Computed values

| Crystal | Space group | Theory | Result | experiment |
|---|---|---|---|---|
| Co2Cs8S5Br3 | Cm, monoclinic | r²SCAN | density 3.73 g/cm³; energy above competing phases 62 meV/atom; cohesive energy 3.19 eV/atom | - |
| BeCO3 | Pna2_1, orthorhombic | r²SCAN | net magnetic moment 0.0 μB per atom | - |
| TaNi2Se3 | P2_1/m, monoclinic | PBEsol+DMFT at 600 K with a fixed double counting | magnetic ions' share of the states at the poorer edge of the gap by DMFT, taken as 0 if there is no gap or a wide band sets it 0.0 % | - |
| MnNa2F4 | P-3, trigonal | r²SCAN | volume 14 Å³ per atom | - |
| Tl3CoCl6 | R-3 | r²SCAN+U | largest atomic moment 2.58 μB; magnetisation 0.09 T; size of the spin polarisation at Fermi level 67 %; lead of parallel spins over the best other order 49 meV per magnetic atom | - |
| LaB6 | Pm-3m, cubic | PBE | volume 10 Å³ per atom | volume = 10.26 Å³/atom (diffraction) |
| Ta4TiN5 | R-3m, rhombohedral | r²SCAN | formation energy -1.4 eV per atom | - |
| BiZr3N | Cmcm, orthorhombic | r²SCAN | shear modulus 54 GPa; Young's modulus 142 GPa | - |
| Hf2BiRbO6 | Pmc2_1, orthorhombic | r²SCAN | volume 14 Å³ per atom | - |
| PuLaBa2O6 | P2_1/c, monoclinic | r²SCAN | largest atomic moment 2.76 μB; magnetisation 0.00 T; lead of parallel spins over the best other order -2 meV per magnetic atom | - |
| CuGaI4 | I-4 | r²SCAN+D4 | theoretical band gap 2.0 eV | - |
| Fe2Sr2O5 | Fmmm, orthorhombic | r²SCAN+U | density 4.94 g/cm³; energy above competing phases 26 meV/atom | - |
| SnAu2Th2 | Cmmm, orthorhombic | r²SCAN | formation energy -0.7 eV per atom | - |
| AcI3 | I4/m | r²SCAN | formation energy -1.8 eV per atom | - |
| Te6ICl2 | C2/m, monoclinic | r²SCAN+rVV10 | theoretical band gap 1.0 eV | - |
| NiKCsAs2 | Cmcm, orthorhombic | HSE06 | theoretical least direct gap 1.45 eV | - |